Simulation summary

At the DFT-PBEsol level, orthorhombic Zn-Al compound Zn₂Al (Cmmm, no. 65) (lattice parameters set to Ag₂Al values) (remark: without LO-TO splitting) shows a highest optical phonon frequency at Γ of 214 1/cm.
At the RS-DDH+SOC level, cubic magnesium mercury telluride Mg₃HgTe₄ (P-43m, no. 215) (at 6 GPa) shows a theoretical smallest direct gap of 2.116 eV.
According to DFT-HSE06, tetragonal ytterbium ruthenium silicide YbRu₂Si₂ (I4/mmm, no. 139) has a mean atomic volume of 16.7 Å³ per atom.
At the DFT-r2SCAN level, tetragonal dysprosium iridium silicide DyIrSi₃ (I4mm, no. 107) (remark: without LO-TO splitting) shows a highest optical phonon frequency at Γ of 417 1/cm.
According to DFT-HSE06, monoclinic cadmium phosphide CdP₄ (P2₁/c, no. 14) has a theoretical VBM–CBM gap of 1.06 eV. In the lab, it shows a band gap of 0.91 eV.
At the r2SCAN+rVV10 level, cubic Mg-Sc-Pt-Zn compound MgScPtZn (F-43m, no. 216) shows an E_form of -0.76 eV per atom.
At the PET-MAD-S 1.6 (machine-learned potential) level, rhombohedral In-Ga-Zn compound InGa₂Zn (R-3m, no. 166) (remark: without LO-TO splitting) shows a highest optical phonon frequency at Γ of 195 1/cm.
At the optB88-vdW level, cubic Sc₄Sb₃Se (Pm-3m, no. 221) shows an E_form of -1.19 eV per atom.
According to DFT-PBEsol, Au (Fm-3m) has a N(E) within ~0.2 eV of EF of 0.285 states/eV per atom, an average Fermi velocity of 13.34 10⁵ m/s, an intraband plasma frequency ωp (isotropic average) of 8.926 eV and an orientationally averaged ρλ figure of merit of 8.362 10⁻¹⁶ Ω m². In the lab, it shows a plasma energy of 9.1 eV (Drude plasma energy).
At the GW (G₀W₀@HSE06) level, SnSi7 (Cm) shows a theoretical smallest direct gap of 1.191 eV.
According to BEEF-vdW, Mn2InP2 (Cmmm) (remark: not the ground state) has a theoretical VBM–CBM gap of 0.00 eV.
At the rigid-ion Morse (force field) level, rhombohedral barium aluminum titanium oxide BaAl₂TiO₆ (R-3, no. 148) shows a Voigt–Reuss–Hill shear modulus of 43.51 GPa, a VRH-averaged elastic modulus E of 113.6 GPa, an elastic constant C11 of 260.5 GPa, an elastic constant C12 of 97.63 GPa, an elastic constant C13 of 36.40 GPa and an elastic constant C33 of 113.2 GPa.
At the DFT-HSE06 level, Cd2Si2PSbAs2 (C2) (+2% uniaxial strain along [010]) shows a first-shell Cd bond distance (max.) of 2.810 Å and an avg. transverse strain εT of -0.669 %.
At the PET-MAD-S 1.6 (machine-learned potential) level, wurtzite BeTe (P63mc) shows an E_form of -0.46 eV per atom.
According to DFT-PBEsol, monoclinic tin hafnium oxide SnHfO₃ (P2₁/m, no. 11) has a bulk modulus B of 94 GPa.
According to DFT-r2SCAN, CuAgHgSnS4 (I-4) (+2.25% biaxial strain in the (001) plane, other dimensions held) has a lowest q = 0 optical phonon frequency ν_opt (minus sign if imaginary) of 36.11 1/cm.